Computed values

r²SCAN+rVV10 run on 1T-SnSe2 (space group P-3m1), sheet, 2 layers finished: theoretical direct band gap = 1.204 eV; vs measured: bulk SnSe2 (CdI2 type (C6), P-3m1): smallest direct gap = 1.62 eV (direct transition, optical absorption)
r²SCAN+rVV10 run on HfSn3Te4S4, two-dimensional (2D) nanosheet (remark: doubtful) finished: work function = 5.48 eV
DFT (r2SCAN) run on alpha-cristobalite SiO2, (001) surface plane, 5.3 Å thick film finished: electron affinity = 4.21 eV; vs measured: SiO2 (amorphous): electron affinity = 0.9 eV (300 K, approximate)
DFT (LDA) run on SnPtS2Se2 (space group Pm, no. 6), two-dimensional (2D) nanosheet, 2L finished: hole effective mass mh* harmonically averaged over directions = 0.468 m_e
rSCAN run on TiGe2O6 (space group C222, no. 21) (remark: doubtful: it includes the strain energy of another functional's geometry) finished: formation energy per atom = -2.18 eV per atom
DFT (r2SCAN) run on wurtzite ZnO, (10-10) surface plane, 5.6 Å thick film finished: average nearest-neighbor distance = 1.877 Å, distance between the top and bottom atomic planes of the slab = 3.802 Å, shortest nearest-neighbor distance = 1.856 Å
PET-OMat-S (machine-learned potential) run on rock-salt TiC (space group Fm-3m), W substituting for Ti, 1 in 16 finished: substitutional energy = 0.77 eV
r²SCAN+rVV10 run on SnPS3 (space group R-3) finished: mean atomic volume = 24.0 A^3/atom; vs measured: SnPS3 (P21/c): volume = 22.66 Å³/atom (diffraction)
PBE+D3(BJ) run on TaMoS4 (space group P-6m2, no. 187), rhenium substitutional on molybdenum (ReMo), -1.2% (0001) epitaxial strain, dopant fraction 1/4 finished: cell length a = 3.188 Å, c-axis length = 11.87 Å, mean dopant-site bond length (CN = 6) = 2.395 Å, atomic volume change ΔΩ/Ω0 = -1.458 %
DFT (PBEsol) run on Ruddlesden-Popper Ba2SnO4, (001) surface plane, 19.9 Å thick film finished: electron affinity = 1.29 eV
DFT (PBEsol) run on O3-NaCrO2, neutral missing sodium atom (VNa), 28-site supercell (remark: not the ground state) finished: net spin magnetization integrated over the cell = 20 Bohr magnetons, max. atomic spin moment ms = 2.774 Bohr magnetons
hybrid DFT (HSE06) run on NaBiS2 (space group R-3m, no. 166), (11-20) surface plane, 4.0 Å thick film finished: electron affinity = 2.30 eV